Calculated properties

Crystal  Space group  Case  Method  Remark  Work function [eV]  experiment
β-tin  I4_1/amd  (101)-oriented surface, 11.3 Å film  GGA-PBE  -  3.97  Sn (I41/amd): work function = 4.42 eV
hcp silver  -  (0001)-oriented surface, 9.5 Å film  DFT-LDA  -  4.90  Ag (Fm-3m): work function = 4.74 eV
ZrTiSi4  C2/m  (110)-oriented surface, 3.5 Å film  GGA-PBEsol  -  3.21  -
manganese phosphide (MnP)  -  (001) slab, about 9 Å thick, with As for the outermost P  GGA-PBE  -  4.76  -
In2GaSeS3  P3m1  sheet, 2 layers  PBEsol+D3(BJ)  doubtful  3.69  -
C54 titanium digermanide  -  (010)-oriented surface, 8.7 Å film  r2SCAN meta-GGA  -  4.49  -
Zr2CN  P4/mmm  (110)-oriented surface, 4.6 Å film  DFT-LDA  -  2.91  -
trigonal tellurium  P3_221  (0001)-oriented surface, 21.9 Å film  HSE06 hybrid DFT  -  4.91  Te (A8, P3121): work function = 4.73 eV (thermionic)
PbSnTe2  R-3m  (11-20)-oriented surface, 6.8 Å film  WC  -  4.27  -
monoclinic copper(II) fluoride  -  (010)-oriented surface, 11.6 Å film  r2SCAN+D3(BJ)  -  7.36  -
titanium disilicide (TiSi2)  Immm  (010)-oriented surface, 15.4 Å film  GGA-PBE  -  4.31  TiSi2 (Fddd): work function = 3.95 eV
strontium (Sr)  -  (10-10) slab, about 11 Å thick, with Mg for the outermost Sr  GGA-PBEsol  -  2.95  -
WMoSi4  C2/m  (100)-oriented surface, 3.9 Å film  GGA-PBE  -  4.48  -
NbSSe  P-3m1  sheet, 4 layers  DFT-LDA  -  5.93  -
Ag2PdO2  Immm  (010) surface, 9.1 Å film  GGA-PBE  -  5.10  -
FeCoPd  I4mm  (100) surface, 4.3 Å film  GGA-PBEsol  -  4.39  -
Nb  Im-3m  (001) surface, 6.6 Å film  GGA-PBE  -  3.65  work function = 4.02 eV (bcc, single crystal, (001) face)
Li2AgCd  F-43m  (100)-oriented surface, 4.6 Å film  GGA-PBEsol  -  3.55  -
PdAuAl4  R-3m  (11-20)-oriented surface, 8.5 Å film  DFT-LDA  -  4.67  -
B1 zirconium carbide  -  (001)-oriented surface, 9.3 Å film  r2SCAN meta-GGA  -  3.88  ZrC (Fm-3m): work function = 3.8 eV
MgLiSn  F-43m  (110) surface, 6.7 Å film  GGA-PBEsol  -  3.48  -
Au9HgSn2  C2  (100)-oriented surface, 4.4 Å film  r2SCAN meta-GGA  -  4.70  -
PtNiGe2  Pmn21  (100) surface, 7.2 Å film  rev-vdW-DF2  -  4.90  -
Nb2VSi6  C222  (001)-oriented surface, 19.5 Å film  r2SCAN meta-GGA  -  3.84  -